Simulation summary

Compound  Symmetry  System  Functional  Remark  Result  expt.
Pt₃SeS₅  -  Cu_Pt (next to 6 S) in a sheet, site fraction 1/9  HSE06 hybrid DFT  -  calculated max. energy gap near EF 0.963 eV; calculated occupied-unoccupied gap 0.786 eV; net magnetic moment of the simulation cell (spin only) 1 μ_B; maximum local spin moment 0.235 μ_B  -
ordered Ba₀.₅Sr₀.₅Ga₂O₄  Imm2  Sn_Ga, site fraction 1/8  HSE06 hybrid DFT  -  calculated max. energy gap near EF 2.689 eV; calculated occupied-unoccupied gap 0.997 eV; net magnetic moment of the simulation cell (spin only) 1 μ_B; maximum local spin moment 0.152 μ_B  -
RbPb₂Br₅  I4/mcm  V_Rb⁰, 32-atom supercell  HSE06 hybrid DFT  -  calculated max. energy gap near EF 3.853 eV; calculated occupied-unoccupied gap 0.000 eV  undoped RbPb2Br5 (tetragonal layered, I4/mcm): optical gap 3.51 eV (powder, optical absorption spectroscopy)
ordered Mg₀.₅Zn₀.₅S₀.₂₅Te₀.₇₅  Pm  V_Zn⁰ (site 2 of 2), 32-atom supercell  HSE06 hybrid DFT  -  calculated max. energy gap near EF 2.010 eV; calculated occupied-unoccupied gap 0.145 eV; maximum local spin moment 0.317 μ_B  -
LiSr2CuO4  P4/mmm  Mg substituting for Li, 1 in 4  MGGAC  -  calculated max. energy gap near EF 0.428 eV; calculated occupied-unoccupied gap 0.000 eV  -
RbClF  I4/mmm  neutral F interstitial, 30-atom cell  HSE06 hybrid DFT  -  calculated max. energy gap near EF 3.789 eV; calculated occupied-unoccupied gap 0.823 eV; net magnetic moment of the simulation cell (spin only) 1 μ_B; maximum local spin moment 0.640 μ_B  -
ordered Hg₀.₃₇₅Zn₀.₆₂₅S₀.₆₂₅Se₀.₃₇₅  P3m1  V_Hg⁰ (site 3 of 3), 48-atom supercell  HSE06 hybrid DFT  doubtful: the k-mesh, or the interpolation on it, may be too coarse  calculated max. energy gap near EF 0.542 eV; net magnetic moment of the simulation cell (spin only) 0.000 μ_B; maximum local spin moment 0.118 μ_B  -
ScAgP₂O₇  C2  V_O⁰ (site 3 of 4), 33-atom supercell  Hartree-Fock  -  calculated max. energy gap near EF 12.76 eV; calculated occupied-unoccupied gap 12.76 eV  -